{"formula": "trigonal Al6P5As", "sg": "No. 156", "case": "+2% biaxial strain in (0001), no Poisson relaxation", "xc": "DFT-LDA", "calculated smallest valence-to-conduction band gap at the same k-point [eV]": 2.126}
{"formula": "hexagonal NiCrAs", "sg": "No. 189", "xc": "GGA-PBEsol", "lattice parameter along the a axis [Å]": 6.090, "lattice parameter c [Å]": 3.587, "calculated density [g/cm3]": 8.026, "average distance from each atom to its closest neighbor [Å]": 2.375, "shortest Ni–neighbor distance in the first coordination shell [Å]": 2.313, "maximum first-shell bond length around nickel [Å]": 2.815, "experiment": "a = 6.113, c = 3.659 Å (298 K, powder X-ray diffraction)"}
{"formula": "ZrMo2O8", "sg": "P-3m1", "case": "+1.5% biaxial strain in the (0001) plane", "xc": "PBE+D3(BJ)", "calculated smallest valence-to-conduction band gap at the same k-point [eV]": 3.178}
{"formula": "NaI", "sg": "Fm-3m", "xc": "PET-OMAD-S (machine-learned potential)", "remark": "without LO-TO splitting", "highest-frequency Γ mode without LO–TO splitting [cm^-1]": 113, "experiment": "NaI (Fm-3m): highest zone-centre phonon = 115 cm⁻¹ (film, far-infrared transmission)"}
{"formula": "rhombohedral Nb2Ti3N5", "sg": "No. 166", "case": "under +1.2% shear between [11-20] and [0001]", "xc": "MACE-MPA-0 (machine-learned potential)", "energy difference ΔE with respect to the unstrained lattice [meV atom⁻¹]": 0.889, "shearing stress [GPa]": 2.362}
{"formula": "TlSe-type thallium indium telluride", "xc": "GGA-PBE", "lattice parameter along the a axis [Å]": 8.713, "lattice parameter c [Å]": 7.315, "calculated density [g/cm3]": 6.870, "average distance from each atom to its closest neighbor [Å]": 3.060, "shortest Te–neighbor distance in the first coordination shell [Å]": 2.861, "maximum first-shell bond length around tellurium [Å]": 2.861, "experiment": "a = 8.478, c = 7.186 Å (diffraction)"}
{"formula": "Bi2PbTe4", "case": "two-dimensional structure", "xc": "HSE", "calculated energy band gap [eV]": 1.44}
{"formula": "tetragonal lead(II) titanate", "sg": "No. 99", "xc": "GGA-PBEsol", "calculated smallest valence-to-conduction band gap at the same k-point [eV]": 2.254}
{"formula": "monoclinic Pt2SSe2Te", "sg": "No. 6", "case": "biaxial ε_∥ = -1.2%, (100) plane", "xc": "PBE+D3(BJ)", "average volume per atom [Å³/atom]": 20.3}
{"formula": "orthorhombic zirconium disilicide", "sg": "No. 70", "case": "biaxial ε_∥ = +3%, (001) plane", "xc": "rSCAN", "calculated energy band gap [eV]": 0.00, "experiment": "unstrained ZrSi2 (phase not stated): band gap = 0 eV (metallic, no gap)"}
{"formula": "rhombohedral bismuth iron oxide", "case": "biaxial ε_∥ = -0.75%, (0001) plane", "xc": "GGA-PBE", "lattice parameter along the a axis [Å]": 5.577, "lattice parameter c [Å]": 14.09, "calculated density [g/cm3]": 8.213, "average distance from each atom to its closest neighbor [Å]": 2.022, "shortest Fe–neighbor distance in the first coordination shell [Å]": 1.950, "maximum first-shell bond length around iron [Å]": 2.157, "experiment": "unstrained BiFeO3 (R3c): density = 8.4 g/cm³; unstrained BiFeO3 (rhombohedrally distorted perovskite, R3c): a = 5.571, c = 13.868 Å (single crystal, 300 K, hexagonal setting, single-crystal X-ray diffraction)"}
{"formula": "demicheleite-(Cl) (bismuth thiochloride)", "case": "biaxial ε_∥ = +0.5%, (001) plane", "xc": "r²SCAN", "hole effective mass m_h* harmonically averaged over directions [m0]": 0.761}
{"formula": "GeSi3", "sg": "R3m", "case": "at 2 GPa", "xc": "GGA-PBEsol", "lattice parameter along the a axis [Å]": 3.860, "lattice parameter c [Å]": 18.90, "calculated density [g/cm3]": 3.205, "average distance from each atom to its closest neighbor [Å]": 2.349, "shortest Si–neighbor distance in the first coordination shell [Å]": 2.335, "maximum first-shell bond length around silicon [Å]": 2.391}
{"formula": "trigonal AlInP2", "sg": "No. 156", "xc": "GGA-PBE", "average volume per atom [Å³/atom]": 23.5}
{"formula": "monoclinic Al2Ga4SbPAs4", "sg": "No. 5", "case": "biaxial ε_∥ = -2%, (001) plane", "xc": "DFT-LDA", "calculated energy band gap [eV]": 0.49}
{"formula": "trigonal In4Se3S", "sg": "No. 156", "xc": "GW (G0W0 from PBE)", "calculated energy band gap [eV]": 0.91}
{"formula": "rhombohedral MoV2NbO6", "sg": "No. 146", "xc": "r²SCAN", "magnetic moment per atom [μ_B/atom]": 0.30}
{"formula": "pyrophanite (MnTiO3)", "sg": "R-3", "xc": "rev-vdW-DF2+U", "remark": "doubtful", "average electron effective mass [m0]": 3.05}
{"formula": "SnCdTe2", "case": "sheet, on the lattice of SnGeTe2", "xc": "GGA-PBE", "DOS near E_F (about ±0.2 eV) [states/eV per atom]": 0.343}
{"formula": "rhombohedral Ru4GeSi3", "sg": "No. 146", "xc": "PET-OMat-S (machine-learned potential)", "average volume per atom [Å³/atom]": 13.6}
{"formula": "rhombohedral RbGeI3", "sg": "R3m", "xc": "GGA-PBEsol", "remark": "doubtful: the gap is so narrow that the bands may be inverted", "average electron effective mass [m0]": 0.14}
{"formula": "tetragonal Zn4GeSi3N8", "sg": "No. 81", "case": "+1.6% biaxial strain in (110), no Poisson relaxation", "xc": "DFT-LDA", "remark": "doubtful", "hole effective mass m_h* harmonically averaged over directions [m0]": 1.429}
{"formula": "orthorhombic MoVTi2Si8", "sg": "No. 21", "case": "under +6.75% shear between [100] and [001]", "xc": "DFT-LDA", "calculated energy band gap [eV]": 0.00}
{"formula": "monoclinic Al4NbTa", "sg": "No. 3", "case": "same cell size and shape as TaNbSi4", "xc": "revPBE", "DOS near E_F (about ±0.4 eV) [states/eV per atom]": 0.736}